Computed values

With r²SCAN, we obtain for Y2Cu2Cd (Cmmm) a formation energy of -0.32 eV atom⁻¹.

Calculations on tetragonal PbTlTe₂Br₂ (P4mm, #99) with r2SCAN+rVV10 yield a magnetic moment of 0.00 μ_B/atom.

Calculations on orthorhombic ordered Cs₀.₅Rb₀.₅O (Pmmn, #59) with r²SCAN yield a formation energy of -1.12 eV atom⁻¹.

With HSE06 with spin-orbit coupling, we obtain for tetragonal SnNaTeI (P4/nmm, #129) a minimum direct gap minus fundamental gap from HSE06 with spin-orbit coupling of 0.00 eV and a decrease in the HSE06 bandgap on including SOC of 0.16 eV.

With DD-r2SCANH with spin-orbit coupling, we obtain for RbPb(CO3)F (P-6m2) a calculated band gap Eg of 5.49 eV. In the lab, RbPb(CO3)F (P-6m2) shows a band gap of 4.1 eV (powder, 295 K, diffuse reflectance absorption edge).

With r2SCAN+rVV10, we obtain for Cs3Lu3Hf2S10 (Cm) (remark: without LO-TO splitting) a highest Γ-point phonon frequency of 326 cm^-1.

Calculations on orthorhombic lithium scandium sulfide LiScS₂ (Cmmm, #65) with r²SCAN yield a calculated band gap Eg of 1.52 eV.

Calculations on monoclinic sodium lithium niobium oxide Na₂LiNbO₄ (P2/c, #13) with r2SCAN, of the electrons alone, at long wavelengths yield an optical index n of 1.851 and a birefringence δ of 0.210.

Calculations on Li2HgSe2 (C2/m) with r2SCAN+rVV10 yield an average volume per atom of 22.2 Å3/atom.

With an independent-particle absorption spectrum (r2SCAN+rVV10, shifted to HSE06's gap), we obtain for orthorhombic potassium gold arsenide K₂AuAs (Cmcm, #63) (gap: HSE06, wavelength: 589, thickness: 500) a calculated energy of the absorption threshold above the fundamental gap of 0.51 eV, a RI at 589 nm of 3.44 and a birefringence at a wavelength of 589 nm of 1.230.

With r²SCAN, we obtain for hexagonal thallium erbium indium oxide TlEr₂In₃O₉ (P6₃cm, #185) a mass density of 8.23 g/cm³ and a decomposition energy (negative if stable) of 47 meV/atom.

Calculations on monoclinic SbO₂F (Cc, #9) with HSE06 yield a calculated minimum direct energy gap of 3.33 eV.